DFT-PBEsol gives a (010) slab of Sn2SiGe3 (Cm) (4.2 Å thick hydrogen-passivated film) a surface formation energy with respect to the bulk and H2 molecules of 0.345 J/m^2.
DFT-PBEsol gives InAlGa4As6 (P3m1) a crystal density of 5.102 g cm⁻³, a mean nearest-neighbour (NN) spacing of 2.470 Å, an a of 4.042 Å, a c-axis lattice parameter of 20.02 Å, a mean bond length at the Ga site for 4-fold coordination of 2.467 Å and a mean bond length at the Al site for 4-fold coordination of 2.468 Å.
DFT-PBE predicts that an arsenic dopant on a silicon site (next to 4 Pt, 3 Si and 3 Zr) in ZrPtSi2 (Pmn21) (doped with 25% arsenic) has a density of states within about 0.4 eV of the Fermi energy of 0.486 states/eV per atom.
WC gives CuBiO3 (R-3c) an enthalpy of formation of -0.78 eV atom⁻¹.
DFT-PBEsol gives a (11-20) slab of CdMnS2 (R3m) (d_slab = 4.1 Å) (remark: not the ground state; doubtful: it includes the strain energy of another functional's geometry) a surface energy σ of 0.41 J/m^2.
SevenNet-l3i5 (machine-learned potential) gives Sr substituting for Ca (4-fold site) in Ca2Sn (Pnma) (1 in 16) a ΔE_sub of 0.19 eV.
PET-OMat-S (machine-learned potential) gives a neutral interstitial hydrogen atom in InGa2P3 (I-4m2) (pure-element reservoirs, 30-atom supercell) an E_form of 1.04 eV.
DFT-r2SCAN predicts that a bismuth dopant on a silicon site in Si2N2O (disilicon dinitride oxide) (Cmc21) (doped with 25% bismuth) has a net spin magnetisation per cell of 1 μB and a maximum site-projected spin moment of 0.244 μB.
DFT-r2SCAN gives Hf3Zr3N4O6 (Cm) an enthalpy of formation of -2.94 eV atom⁻¹.
PET-MAD-S 1.6 (machine-learned potential) predicts that Ga2AlP3 (P3m1) has an enthalpy of formation of -0.59 eV atom⁻¹.
DFT (LDA) predicts that Pt4O4SeS3 (P3m1) (remark: doubtful: it includes the strain energy of another functional's geometry) has an enthalpy of formation of -0.55 eV atom⁻¹.
PET-OMat-S (machine-learned potential) gives a (100) slab of LiIr3 (Imm2) (d_slab = 4.0 Å) a surface energy σ of 2.47 J/m^2.
DFT-r2SCAN predicts that the (11-20) surface of wurtzite GaAs (P63mc) (8.1 Å film) has an E_vac − E_CBM of 3.71 eV. When GaAs (F-43m) is measured, the electron affinity is 4.07 eV (p-type).
DFT-PBE predicts that a lead dopant on an indium site in Sc2InAl2N5 (R3m) (substituted fraction x = 1/4) (remark: doubtful: it includes the strain energy of another functional's geometry) has a ΔE_sub of 2.81 eV.
SevenNet-0 (machine-learned potential) predicts that CdZn5S2O4 (P3m1) has a C44 of 23.64 GPa, a highest Gamma-point phonon wavenumber of the calculated cell of 485.0 1/cm, a mixing enthalpy with respect to P3m1 CdZn5O6 and P3m1 CdZn5S6 of 97.59 meV atom⁻¹, a Poisson's ratio νH in the Hill approximation of 0.359, a longitudinal acoustic velocity (polycrystalline average) of 4.965 km s⁻¹ and a polycrystalline shear wave velocity of 2.328 km s⁻¹.
PBE0 gives a sheet of Cu2WP2Cl2 (Fmm2) (1 layer) a calculated smallest valence-to-conduction band gap at the same k-point of 2.280 eV.
DFT (LDA) gives a nitrogen dopant on an oxygen site (site 1 of 3) in GeSi2O6 (C2) (doped with 2.78% nitrogen) a calculated largest Eg near the Fermi energy of 3.050 eV and a calculated energy of the lowest unoccupied state relative to the highest occupied state of 0.603 eV.
DFT-r2SCAN predicts that C15 MgZn2 (Fd-3m) has an a of 7.274 Å.
DFT-PBEsol gives ordered Hf0.5Zr0.5O2 (P21) an enthalpy of formation of -3.54 eV atom⁻¹.
PET-OMat-S (machine-learned potential) predicts that the (010) surface of PtPdGe2 (Pmc21) (6.1 Å film) has a surface energy σ of 1.34 J/m^2.
DFT-PBE predicts that a (100) slab of WCrSi4 (C2/m) (d_slab = 3.8 Å) (remark: doubtful) has a work function of 4.41 eV.
SCAN predicts that a (100) slab of NaAlGe (P4/nmm) (d_slab = 10.5 Å) has a density of states within about 0.2 eV of the Fermi energy of 0.174 states/eV per atom.
DFT-PBEsol predicts that cubic cesium lead trichloride (Pm-3m) has an atomic volume of 35.4 Å³ per atom. When it is measured, the volume is 35.22 Å³/atom (diffraction).
PBE+D4 predicts that a nanosheet of Sb2SeTe2 (R-3m) (layer count 1) has a cleavage energy Ecl of 0.47 J/m^2.
PET-OMat-S (machine-learned potential) predicts that MoSi3C4 (P3m1) has a G_VRH of 113.3 GPa, a Young's modulus (Voigt–Reuss–Hill average) of 287.1 GPa, a C11 of 382.6 GPa, a C12 of 133.0 GPa, a C13 of 89.13 GPa and a C33 of 457.0 GPa.
DFT-r2SCAN gives a (10-10) slab of Al5GaN6 (P31m) (d_slab = 4.7 Å) an E_vac − E_CBM of 3.11 eV.
DFT (LDA) predicts that a (100) slab of PdNi3 (Pmmn) (d_slab = 8.3 Å) has a work function of 5.35 eV.
DFT (LDA) predicts that a (001) slab of Nb3Au2 (I4/mmm) (d_slab = 7.6 Å) has a work function of 5.09 eV.
RPBE predicts that P substituting for Se in a sheet of ZrSe2 (4.17% P) has a work function of 5.65 eV.
DFT-PBE gives a neutral phosphorus antisite on the arsenic site in CuAu-ordered GaP0.5As0.5 (P-4m2) (cell size N_atoms = 32) a mean outward NN displacement Δr around the defect of -0.068 Å and a largest displacement of a host atom of 0.068 Å.
DFT (LDA) predicts that a neutral selenium vacancy in trigonal elemental selenium (pure-element reservoirs, 27-atom supercell) (remark: doubtful: it includes the strain energy of another functional's geometry) has an E_form of 1.34 eV.
DFT-PBE predicts that a (11-20) slab of HfMoCN (P3m1) (d_slab = 9.0 Å) has a calculated VBM–CBM gap of 0.00 eV.